Simulation summary

With DFT (PBEsol), we obtain for orthorhombic TaW(010) surface [Cmme] (film 11.5 angstroms in thickness) a WF of 4.9 eV. Calculations on a sheet of CdCl2-type nickel diiodide (layer count 1) with DFT-LDA (remark: not the ground state) yield an electron affinity of 5.1 eV. With DFT (PBEsol), we obtain for a neutral V_W center (site 2 of 2) in hexagonal ordered W₀.₇₅Mo₀.₂₅Te₂ [P6̄m2] (36-atom cell, chemical potentials of the pure elements) (remark: doubtful: it includes the strain energy of another functional's geometry) an E_form of 2.6 eV. Experimentally, SnS2 (P-3m1) has a smallest direct gap of 2.88 eV (optical measurement). With DFT-LDA, we obtain for 2H-SnS2 [P-3m1] a calculated smallest direct gap of 1.469 eV. Calculations on the (010) surface of Zn4S3Se [Cm] (5.9 Å film) with DFT-LDA yield a calculated energy gap of 2.5 eV. With SevenNet-0 (machine-learned potential), we obtain for monoclinic MoTaV₂O₈ [Cm] a shear modulus (VRH average) of 32.37 GPa, a VRH-averaged elastic modulus E of 89.55 GPa, a maximum phonon frequency at Γ (simulation cell) of 788.0 cm⁻¹, a ν_VRH of 0.383, an isotropic aggregate VP of 5.712 km s⁻¹ and a polycrystalline transverse sound velocity of 2.485 km s⁻¹. With DFT-LDA, we obtain for cubic CsRbGeF₆(110) surface [F4̄3m] (film 12.7 angstroms in thickness) an ionization potential of 8.4 eV. Calculations on rhombohedral Ga₂NAs(112̄0) surface [R3m] (film 3.6 angstroms in thickness) with DFT (PBE) yield a γ_surf of 0.2 J m-2. In the lab, CrSb (P63/mmc) shows an ordered moment of 2.7 μB (B8_1 (NiAs type), for Cr, given as 2S, below Neel point, neutron diffraction). With DFT (PBE), we obtain for NiAs-type chromium monoantimonide an electronic DOS in a window of about ±0.4 eV centered on the Fermi energy of 0.565 states/eV per atom, a spin polarization near EF of 36.86 % and a maximum local spin moment of 2.856 Bohr magnetons. With PET-OMat-S (machine-learned potential), we obtain for the (11-20) surface of In3GaN3As [P3m1] (7.1 Å film) a γ_surf of 0.5 J m-2. Calculations on monoclinic AlBAs₂(110) surface [C2/m] (film 7.0 angstroms in thickness) with DFT (PBE) yield a γ_surf of 0.9 J m-2. Calculations on rhombohedral ordered Ta₀.₅Nb₀.₅C(112̄0) surface [R3̄m] (film 4.7 angstroms in thickness) with SevenNet-l3i5 (machine-learned potential) yield a γ_surf of 2.8 J m-2. When CdO (Fm-3m) is measured, the mean surface energy is 0.5 J/m² (rough surface enthalpy from heat of dissolution of powder, heat of solution calorimetry). Calculations on rock-salt cadmium monoxide(110) surface (film 11.8 angstroms in thickness) with PBE+D3 (remark: doubtful: it includes the strain energy of another functional's geometry) yield a γ_surf of 1.5 J m-2. In the lab, undoped SrTiO3 (cubic perovskite, Pm-3m) shows a band gap of 3.25 eV. With DFT (PBE), we obtain for Y substituting for Sr in cubic SrTiO3 [Pm-3m] (1 in 8) a calculated width of the largest electronic gap close to EF of 2.006 eV and a calculated highest occupied to lowest unoccupied eigenvalue gap of 0.000 eV. Calculations on the (100) surface of HfTiO4 [C2/m] (10.0 Å film) with DFT (PBEsol) yield a mean distance to the closest neighbouring atom of 1.963 angstrom, a vertical distance between the film's topmost and bottommost nuclei of 8.831 angstrom and a minimum interatomic distance of 1.914 angstrom. Calculations on L10 NiFe(110) surface (film 8.9 angstroms in thickness) with vdW-DF2 (remark: doubtful: it includes the strain energy of another functional's geometry) yield a γ_surf of 2.1 J m-2. Calculations on α-lithium metaaluminate(112̄0) surface [R3̄m] (film 4.2 angstroms in thickness) with PBE+D3(BJ) yield an ionization potential of 5.2 eV. Calculations on cubic cupric telluride(110) surface [Fm3̄m] (film 9.5 angstroms in thickness) with DFT-LDA yield a calculated energy gap of 0.0 eV. Calculations on rhombohedral IrAl [R3̄m] with DFT (PBE) yield a direction-averaged Drude plasma frequency of 4.311 eV, an in-plane Drude plasma frequency of 4.305 eV, a free-carrier plasma energy in the c direction of 4.323 eV, an orientationally averaged ρλ figure of merit of 23.24 10⁻¹⁶ Ω m², a basal-plane ρλ of 23.19 10⁻¹⁶ Ω m² and a ρλ along the c-axis of 23.34 10⁻¹⁶ Ω m². Calculations on rhombohedral InAlS₃(112̄0) surface [R3c] (film 9.5 angstroms in thickness) with DFT-LDA yield a calculated energy gap of 1.2 eV. Calculations on tetragonal ordered Sc₀.₅In₀.₅N(110) surface [P4/mmm] (film 6.8 angstroms in thickness) with r²SCAN+rVV10 yield an electron affinity of 3.7 eV. With GFN1-xTB (tight binding), we obtain for Co3PtSi4 [R3] a V/N of 13 A^3/atom. Calculations on orthorhombic titanium monosilicide(100) surface [Cmmm] (film 7.2 angstroms in thickness) with r2SCAN meta-GGA yield a WF of 3.9 eV. Calculations on rhombohedral Li₅TlIn [R3m] with DFT-LDA yield a V/N of 17 A^3/atom. Calculations on monoclinic ordered InGa₀.₅Al₀.₅BAs₃ [Cm] with r2SCAN meta-GGA (remark: doubtful: it includes the strain energy of another functional's geometry) yield an enthalpy of formation of -0.2 eV per atom. Calculations on the (11-20) surface of GaAlP2 [P3m1] (5.7 Å film) with DFT-LDA yield a mean distance to the closest neighbouring atom of 2.312 angstrom, a vertical distance between the film's topmost and bottommost nuclei of 4.185 angstrom and a minimum interatomic distance of 2.279 angstrom. As measured, Cd0.5Zn0.5S0.5Se0.5 (wurtzite, P63mc) has a band gap of 2.45 eV (film, 300 K, optical transmission). Calculations on trigonal ordered Cd₀.₅Zn₀.₅S₀.₅Se₀.₅(112̄0) surface [P3m1] (film 8.0 angstroms in thickness) with DFT (PBEsol) yield a calculated smallest direct gap of 1.861 eV. Calculations on tetragonal In₂GaSb₃(100) surface [I4̄m2] (film 9.0 angstroms in thickness) with PET-OMat-S+D3(BJ) (machine-learned potential) yield a γ_surf of 0.6 J m-2. Calculations on monoclinic ordered Si₁.₅Ge₁.₅N₄ [Pm] with DFT (PBEsol) yield a direction-averaged optical dielectric constant of 4.712. Calculations on a Sb_Si center in orthorhombic ordered Ge₀.₇₅Si₀.₂₅O₂ [Cmmm] (substitution level 1/4) with DFT (PBE) (remark: doubtful) yield a substitution energy of 5.6 eV. With HSEsol, we obtain for the (11-20) surface of Pb3Sn2S2Se3 [R-3m] (8.6 Å film) an electron affinity of 3.5 eV. Calculations on a neutral B_P center (next to 3 Al and 1 Ga) in tetragonal Al₆GaBP₈ [I4̄m2] (32-atom supercell) with DFT (PBEsol) yield an average displacement of first-nearest-neighbor atoms away from the defect site of -0.212 angstrom and a maximum displacement of a host atom from its unrelaxed position of 0.219 angstrom.